Calculated properties

compound; symmetry; case; measured; theory; remark; result
GaPO4; I-4, no. 82; (1 0 0) facet, thickness t = 4.9 Å; -; PW91; doubtful: it includes the strain energy of another functional's geometry; γ_surf 0.8 J/m²
In3GaAlAs5; R3m, no. 160; -; -; MACE-MPA-0 (machine-learned potential); -; "elastic stiffness coefficient c44 20.10 GPa; Hill-averaged Poisson ratio 0.317; estimated Vickers hardness (empirical correlation) 3.477 GPa; v_L (polycrystal) 4.155 km s⁻¹; S-wave velocity of the polycrystalline material 2.150 km s⁻¹; Debye temperature from elastic constants 238.3 K"
Cd5ZnS5Se; P2, no. 3; antimony dopant on a sulfur site (site 2 of 3), site fraction 1/10; -; PBEsol; -; substitutional energy 2.3 eV
Al3PAsSb; Cm, no. 8; neutral interstitial oxygen, supercell of 36 atoms; -; PBEsol; -; max. displacement of host atoms 0.439 angstrom
NiGe; -; (100)-cut slab, ~8 Å thick, outermost Ge replaced by Al; -; PBEsol; doubtful; D(E) averaged from about 0.2 eV below to about 0.2 eV above E_F 0.552 states/eV per atom
Cd2SSe; P4/mmm; (110) surface, 11.0 Å film; -; PBEsol; -; D(E) averaged from about 0.2 eV below to about 0.2 eV above E_F 0.084 states/eV per atom
trigonal BaSi2; -; neutral barium self-interstitial, supercell of 54 atoms; -; r²SCAN; -; D(E) averaged from about 0.4 eV below to about 0.4 eV above E_F 0.347 states/eV per atom
RbZrFeAs2; I-4m2, no. 119; (1 0 0) facet, thickness t = 4.2 Å; -; PBEsol; -; "D(E) averaged from about 0.2 eV below to about 0.2 eV above E_F 0.468 states/eV per atom; spin polarization near E_F -83.97 %; largest on-site spin moment 2.621 μ_B"
Mg6SeTe5; P-3m1; -; -; PBE0@PBE; -; calculated band gap 1.7 eV
Hf2Sn2Se3S5; Cm, no. 8; -; -; PBE+D3(BJ); -; enthalpy of formation -1.0 eV/atom
Ta2O5; Pmmn; (010) surface, 13.1 Å film; -; revPBE; doubtful: it includes the strain energy of another functional's geometry; γ_surf 0.5 J/m²
ilmenite-type MnSnO3; -; neutral oxygen-site vacancy, supercell of 40 atoms; -; PBE; -; "total spin magnetic moment of the cell 0.000 μ_B; largest on-site spin moment 4.051 μ_B"
zinc-blende CdTe; F-43m; Sb substituting for Te, 1 in 16; -; PBE; -; substitutional energy 1.5 eV
In2GaSb3; P3m1, no. 156; (11-20) facet, thickness t = 6.8 Å; -; PBEsol; -; E_vac − E_VBM 4.6 eV
CrSi2-type TaGe2; -; (0001) facet, thickness t = 11.4 Å; -; PBE; -; D(E) averaged from about 0.2 eV below to about 0.2 eV above E_F 0.624 states/eV per atom
MoReS4; C2/m, no. 12; 2D slab, 1 layer thick; -; LDA; -; vacuum work function 4.7 eV
delta′-Ti2N; I4_1/amd, no. 141; (1 1 0) facet, thickness t = 7.3 Å; -; PBE; -; D(E) averaged from about 0.2 eV below to about 0.2 eV above E_F 0.899 states/eV per atom
Ga3AlP2As2; Cm, no. 8; (0 1 0) facet, thickness t = 7.9 Å; -; HSE06@PBE; -; calculated direct gap E_g,dir 2.251 eV
MgAg3; Imm2, no. 44; -; MgAg3 (Pm-3m): volume = 17.34 Å³/atom (diffraction); PBE; -; mean atomic volume 18 Å³/atom
CuCrSe2; R3m, no. 160; (11-20) facet, thickness t = 3.7 Å; -; r²SCAN; doubtful: it includes the strain energy of another functional's geometry; γ_surf 0.5 J/m²
L11 NiCu; R-3m, no. 166; -; -; PW91; doubtful; "D(E) averaged from about 0.2 eV below to about 0.2 eV above E_F 0.828 states/eV per atom; spin polarization near E_F -23.22 %"
MoPt2-type VPt2; -; (1 1 0) facet, thickness t = 8.9 Å; -; PBE; -; "average nearest-neighbor distance 2.617 angstrom; extent of the slab's atomic coordinates along the surface normal 6.662 angstrom; shortest nearest-neighbor distance 2.599 angstrom"
rock-salt BaSe; Fm-3m, no. 225; (0 0 1) facet, thickness t = 6.6 Å; BaSe (cubic, Fm-3m): electron affinity = 0.95 eV (298 K); HSE06+D3(BJ); -; EA 1.8 eV
WS2; P6_3/mmc, no. 194; -; band gap = 1.35 eV (indirect, bulk); HSE06; -; calculated band gap 1.4 eV